First-principles data

With DFT (r2SCAN), we obtain for Mg3STe2 (Imm2) a cell volume per atom of 29.6 Å³ per atom. Calculations on ordered Ga0.75Al0.25N (P-43m) (+2.4% biaxial strain in the (001) plane) with DFT (r2SCAN) (remark: without LO-TO splitting) yield a maximum zone-center phonon frequency (no LO-TO splitting) of 697 1/cm. Calculations on BrO4Sb3 (P4/mmm) with DFT (r2SCAN) yield an electron effective mass of 0.27 m₀. With PET-OMAD-S (machine-learned potential), we obtain for CsRbSe (P4/nmm) a stiffness matrix element C44 of 4.82 GPa, a Poisson's ratio (Voigt–Reuss–Hill average) of 0.313, a polycrystalline longitudinal sound velocity of 2.326 km s⁻¹, a transverse wave speed cT in a polycrystalline solid of 1.213 km s⁻¹ and a Debye temperature from elastic constants of 117.2 K. In the lab, BaO (NaCl type, Fm-3m) shows a smallest direct gap of 3.98 eV (single crystal, 2 K, direct gap at X point). With TASK, we obtain for B8 baria a calculated Eg^dir of 3.991 eV. Calculations on Co2Ni2GeSi (P4mm) (on the lattice of Pd2Ni2GeSi) with DFT (r2SCAN) (remark: doubtful: the cells may be in different spin or electronic states, so their differences needn't come from the stated change; without LO-TO splitting) yield a maximum zone-center phonon frequency (no LO-TO splitting) of 400 1/cm. With DFT (PBEsol), we obtain for CaO6Sc2Ti (R3) a harmonic average of the effective mass of holes over crystal directions of 1.978 m₀, a shear modulus (VRH average) of 72.78 GPa, a VRH-averaged elastic modulus E of 190.8 GPa, a stiffness matrix element C11 of 295.9 GPa and a stiffness matrix element C12 of 146.6 GPa. Calculations on GaTi5 (Cmmm) (+1% uniaxial strain along [001]) with HISS yield a cell volume per atom of 16.5 Å³ per atom. Calculations on CuMoO4-III (P-1) (-4.5% biaxial strain in the (010) plane, other dimensions held) with DFT (r2SCAN) (remark: not the ground state) yield a mean nearest-neighbour distance of 1.805 Å and a minimum first-shell distance around Mo of 1.746 Å. With DFT (PBEsol), we obtain for Ag2AlBaS4 (I222) a cell volume per atom of 22.0 Å³ per atom. With CHGNet 0.3.0 (machine-learned potential), we obtain for CuLaS3Sn (P21/m) (-1% biaxial strain in the (001) plane) an elastic strain energy of 0.601 meV/atom and an average in-plane stress (tensile positive) of -0.388 GPa. As measured, SrCO3 (Pnma) has a volume of 12.76 Å³/atom (diffraction). Calculations on strontium carbonate (SrCO3) (R3m) with GAM yield a cell volume per atom of 13.6 Å³ per atom. With DFT (r2SCAN), we obtain for AsCaInO (P63mc) a calculated density of 4.792 g cm⁻³, a mean nearest-neighbour distance of 2.292 Å, an a of 4.048 Å, a c lattice constant of 12.00 Å and an In-site bond distance averaged over the first neighbor shell of 2.091 Å. With hybrid DFT (HSE06), we obtain for MnTe4Zn3 (P-42m) (-0.8% biaxial strain in the (110) plane) an ε⊥ (normal to the (110) plane) of 0.633 %. Calculations on B2NP (I-42d) (-2% uniaxial strain along [100]) with M06-SX yield a calculated electronic band gap of 3.12 eV. Calculations on Bi2CsIn5 (P3m1) (on the lattice of CsNa5Bi2) with BLYP yield a mean density of states in a window of roughly ±0.2 eV centred on EF of 0.630 states/eV per atom.